Crystal & Space group & System & Theory & Remark & Result & measured \\
\hline
Ag$_{2}$HfTeO$_{6}$ & Fm$\bar{3}$m & - & PET-OMat-S+D3(BJ) (machine-learned potential) & - & compression modulus 179 GPa & - \\
Cu$_{2}$GeSe$_{3}$ & Cmc2$_{1}$ & -1.5% biaxial strain in the (010) plane, other dimensions held & r²SCAN & - & total energy per atom referenced to zero strain 5.391 meV atom⁻¹; average in-plane normal stress (+ tensile, − compressive) -2.571 GPa & - \\
NaLaZr$_{2}$O$_{6}$ & Pmn2$_{1}$ & - & HSE & - & mean atomic volume 13.4 Å^3/atom & - \\
BaB$_{2}$HfO$_{6}$ & R$\bar{3}$ & - & LC-ωPBE & - & theoretical minimum direct band gap 12.35 eV & - \\
ZnY$_{2}$Pd$_{3}$ & P4/mmm & +2% biaxial strain in the (001) plane, other dimensions held & WC & - & theoretical band gap 0.00 eV & - \\
HfZrIr$_{2}$Co$_{2}$Tl$_{2}$ & P$\bar{4}$m2 & - & GGA-PBEsol & - & calculated density 14.98 g/cc; mean nearest-neighbour (NN) spacing 2.766 Å; unit-cell parameter a 4.520 Å; unit-cell parameter c 6.407 Å; Tl-site bond length averaged over the 8 nearest neighbours 2.770 Å & - \\
C$_{20}$H$_{14}$F$_{4}$O$_{4}$ & P$\bar{1}$ & at 1 GPa & r2SCAN+D3(BJ) & - & lowest optical phonon frequency at Γ (imaginary shown as negative) 40.93 cm⁻¹ & - \\
Fe$_{3}$B & Pnma & +2% biaxial strain in the (010) plane & GGA-PBEsol & - & unit-cell parameter a 5.350 Å; b-axis length 6.436 Å; unit-cell parameter c 4.406 Å; calculated density 7.808 g/cc; mean nearest-neighbour (NN) spacing 2.064 Å; minimum first-shell coordination distance d$_{min}$ of Fe 2.046 Å & Fe3B (Pnma): a = 5.43, b = 6.66, c = 4.45 Å (polycrystal, X-ray and electron diffraction, on the paper's own axes); unstrained Fe3B (tetragonal, I-4): density = 7.3 g/cm³ \\
Fe$_{3}$CoPdIr & P3m1 & - & WC & - & average DOS within approximately ±0.2 eV of the Fermi level 1.120 states/eV per atom; spin polarisation in the vicinity of the Fermi level 0.67 %; largest atomic spin magnetic moment 2.643 Bohr magnetons & - \\
Cu$_{2}$Al$_{2}$GeO$_{6}$ & C2/m & - & r²SCAN & doubtful & hole eff. mass (directional harmonic avg.) 2.471 m₀ & - \\
C5H4N2O2 & P21/m & at 3 GPa & HSE06+D3(BJ) & doubtful & hole eff. mass (directional harmonic avg.) 6.092 m₀ & - \\
Mn$_{3}$HgS$_{4}$ & Pmm2 & - & PET-OMat-S (machine-learned potential) & not the ground state; without LO-TO splitting & ω$_{max}$(Γ) 291 cm⁻¹ & - \\
Ca$_{2}$Ir$_{2}$Al$_{7}$Cd & P2/m & on the lattice of Ba2Ir2Al7Cd & r²SCAN & - & average DOS within approximately ±0.4 eV of the Fermi level 0.356 states/eV per atom & - \\
Sr$_{2}$HfS$_{4}$ & Pbam & - & r²SCAN & - & hole eff. mass (directional harmonic avg.) 0.649 m₀; polycrystalline shear modulus in the Voigt-Reuss-Hill approximation 31.70 GPa; Hill-averaged Young's modulus 80.49 GPa; ν (Hill average) 0.270; longitudinal sound speed in the polycrystalline material 4.684 km s⁻¹ & - \\
Hf$_{3}$Co$_{3}$GeSi$_{2}$ & P$\bar{6}$ & - & LAK & doubtful: it includes the strain energy of another functional's geometry & ΔH$_{f}$ -0.54 eV atom⁻¹ & - \\
TiTaNi$_{2}$Al$_{4}$ & Pmm2 & - & r²SCAN & - & average DOS within approximately ±0.2 eV of the Fermi level 0.607 states/eV per atom & - \\
ZrNbTi$_{2}$Si$_{4}$ & Pmmm & - & PET-OMat-S (machine-learned potential) & - & mean atomic volume 15.9 Å^3/atom & - \\
S3SeVW & #156 & - & rVV10 & - & mean atomic volume 18.9 Å^3/atom & - \\
Zr$_{2}$Ti$_{2}$Ru$_{3}$N$_{7}$ & R3m & -0.5% biaxial strain in the (0001) plane & r²SCAN & - & out-of-plane strain ε$_{⊥}$ for the (0001) orientation 0.590 % & - \\
RbVN$_{2}$ & Fd$\bar{3}$m & - & SG4 & doubtful & ⟨ε$_{∞}$⟩ 18.38; direction-averaged n(0) 4.287 & - \\
Hf$_{6}$Co$_{4}$Cu$_{5}$Au & Amm2 & - & OFR2 & - & average DOS within approximately ±0.4 eV of the Fermi level 0.710 states/eV per atom & - \\
WMo3 & Fm-3m & at 5 GPa & PBEsol+DMFT & - & long-time d-shell moment in the paramagnet (maximum over sites) 0.074 Bohr magnetons; highest instantaneous on-site magnetic moment of the d electrons 1.741 Bohr magnetons; quasiparticle mass enhancement 1/Z 1.074 & - \\
CaZrSiGeO7 & P1 & - & r²SCAN & - & theoretical minimum direct band gap 5.244 eV & - \\
CdVF$_{6}$ & Fm$\bar{3}$m & spins ferromagnetic & r²SCAN & - & magnetic moment 0.12 μB per atom & - \\
LaAu$_{2}$CdGa$_{2}$ & P$\bar{3}$m1 & +1.5% uniaxial strain along [0001] & r²SCAN & - & average DOS within approximately ±0.2 eV of the Fermi level 0.467 states/eV per atom; uniaxial stress (+ tensile, − compressive) 1.049 GPa & - \\
NaKMg$_{2}$BiSb & Aem2 & - & PET-MAD-S 1.6 (machine-learned potential) & - & polycrystalline shear modulus in the Voigt-Reuss-Hill approximation 13.89 GPa; Hill-averaged Young's modulus 34.75 GPa; ν (Hill average) 0.251; longitudinal sound speed in the polycrystalline material 3.230 km s⁻¹; isotropic aggregate V$_{S}$ 1.862 km s⁻¹; Debye temperature from elastic wave velocities 197.0 K & - \\
CaSbAsO$_{6}$ & P312 & - & HSE & - & electron effective mass m* 0.42 m₀ & - \\
CaTcF$_{6}$ & R$\bar{3}$ & - & GGA-PBEsol & - & mean atomic volume 18.0 Å^3/atom & - \\
TaPtSi & Pnma & - & HSE12 & - & mean atomic volume 15.0 Å^3/atom & - \\
C10H8N2 & P21/c & - & DD-r2SCANH & - & theoretical band gap 5.64 eV & - \\
LiZrPdAl & P4$_{2}$/mmc & - & r²SCAN & - & average DOS within approximately ±0.4 eV of the Fermi level 0.435 states/eV per atom; energy difference ΔE with respect to the F$\bar{4}$3m ordered configuration 153.7 meV atom⁻¹ & - \\
Ni$_{3}$Si$_{4}$ & C2/m & - & GGA-PBEsol & - & average DOS within approximately ±0.2 eV of the Fermi level 0.327 states/eV per atom & - \\